cubic Co6NiRuSi16 (space group Fm-3m) by GGA-PBE (remark: doubtful: it includes the strain energy of another functional's geometry) -> energy of mixing from Co3NiSi8 and Co3RuSi8 in the Pm-3m structure 1.237 meV/atom
hexagonal MoPb2 (space group P6_222), (0001) slab, 12.6-Å-thick slab by MACE-MPA-0 (machine-learned potential) -> surface energy 0.44 J/m²
trigonal VNbCN (space group P3m1), lead-on-niobium substitution (Pb_Nb), 11.1% Pb doping by GGA-PBEsol -> density of states within about 0.4 eV of the Fermi level 0.476 states/eV per atom
rock-salt SnSe (space group Fm-3m), Ge substituting for Sn, 1 in 16 by B3LYP (remark: doubtful: the k-points may have missed a band edge, or a crossing of bands) -> computed gap between filled and empty levels 0.019 eV
CdHgGa2Al2Te8 (space group C2) by SevenNet-0 (machine-learned potential) -> energy of mixing from HgGaAlTe4 and CdGaAlTe4 in the I-4 structure -0.227 meV/atom
monoclinic ordered AlP0.2As0.8 (space group Cm), (010) slab, 6.0-Å-thick slab by PET-MAD-S 1.6 (machine-learned potential) -> surface energy 0.91 J/m²
trigonal CoRhAl (space group P3m1), (11-20) slab, 5.4-Å-thick slab by SevenNet-0 (machine-learned potential) -> surface energy 1.61 J/m²
anduoite (RuAs2), (010) slab, 9.3-Å-thick slab by GGA-PBE (remark: doubtful: the k-mesh, or the interpolation on it, may be too coarse) -> work function 4.91 eV
rhombohedral Zr3CP (space group R3c) by GGA-PBE -> volume 17.9 Å³ per atom
FeB-type YNi (space group Pnma), (010) surface, 6.1 Å film by GGA-PBE -> work function 2.79 eV
monoclinic ordered MoS0.25Se1.75 (space group Pm), neutral sulfur-on-selenium antisite (SSe) (site 4 of 7), 24-atom supercell, referenced to the pure elements by LDA (remark: doubtful: it includes the strain energy of another functional's geometry) -> defect formation energy -0.47 eV
orthorhombic In2NP (space group Pmc2_1), (110) slab, 10.0-Å-thick slab by GGA-PBEsol -> ionization potential 5.26 eV
orthorhombic CaHfTe3 (space group Pnma) by PET-MAD-S 1.6 (machine-learned potential) -> energy of formation -1.27 eV per atom
trirutile MgTa2O6, (100) slab, 9.5-Å-thick slab by HSE06@PBE -> electron affinity 4.08 eV
PbSi2Ge3 (space group P3m1), (11-20) surface, 4.1 Å film by PET-OMat-S (machine-learned potential) -> surface energy 0.66 J/m²
Ba2ZrTiO6 (space group Pmm2), neutral Ti vacancy, 40-atom cell by GGA-PBEsol -> net spin moment of the cell 4 μB, largest spin moment on one atom 0.643 μB
monoclinic BiSb3Se2Te4 (space group Cm) by GGA-PBE (remark: without LO-TO splitting) -> top optical phonon 174 cm⁻¹
wurtzite Si0.5Ge0.5 (space group P6_3mc), (10-10) slab, H-terminated 6.8 Å slab by HSE06@PBE -> ionization potential 4.91 eV
tetragonal SnO2 (space group P4_2/nmc) by SevenNet-0 (machine-learned potential) -> energy of formation -1.54 eV per atom [experiment: SnO2 (tetragonal, P42/mnm): formation enthalpy -581 kJ/mol (293 K)]
monoclinic Tl3AsSe2S (space group Cm), (010) slab, 14.4-Å-thick slab by WC -> ionization potential 4.48 eV
orthorhombic ordered SnS0.5Se0.5 (space group Pmn2_1), (100) slab, 8.2-Å-thick slab by GGA-PBEsol -> ionization potential 5.09 eV
NaLaO2, (110)-oriented film, approximately 8 Å thick, with Sm on the outermost La sites by r²SCAN -> net moment 0.50 μB per atom
β-Si3N4 (space group P6_3/m) by LDA -> volume 10.3 Å³ per atom [experiment: volume 10.39 Å³/atom (150 K, diffraction)]
rock-salt InN (space group Fm-3m) by PET-OMat-S (machine-learned potential) -> highest zone-centre vibration of the computed cell 453.8 cm⁻¹
orthorhombic Ti3TaAl8 (space group Imm2), neutral titanium vacancy (VTi) (site 3 of 3), 24-atom supercell, referenced to the pure elements by MACE-MPA-0 (machine-learned potential) -> defect formation energy 1.99 eV
SnS2 (space group Fd-3m), (001) surface, 10.5 Å film by revPBE+D3 -> electron affinity 4.86 eV [experiment: SnS2 (2H polytype, hexagonal layered, P-3m1): electron affinity 4.16 eV (single crystal, (001) face, 300 K, IPES and XPS secondary electron cut-off)]
trigonal RhCo2 (space group P-3m1), (10-10) slab, 9.0-Å-thick slab by GGA-PBE -> surface energy 2.23 J/m²
TaWS2Se2 (space group P3m1), neutral S vacancy (next to 3 Ta), 24-atom cell by GGA-PBE (remark: doubtful) -> density of states within about 0.4 eV of the Fermi level 0.325 states/eV per atom
trigonal MoVS4 (space group P-3m1), neutral vanadium vacancy (Vac_V), 48-atom simulation cell by PBE+D3(BJ) -> mean outward shift of the defect site's first shell of neighbours 0.074 Å, largest shift of a host atom 0.091 Å
niningerite (MgS), (001) slab, 10.4-Å-thick slab by GGA-PBEsol -> computed band gap 2.89 eV
InGaAl3As5 (space group Cm) by HSEsol -> computed band gap 1.75 eV
monoclinic ordered PdGe0.5Si0.5 (space group P2_1), (100) slab, 9.9-Å-thick slab by PW91 -> work function 4.46 eV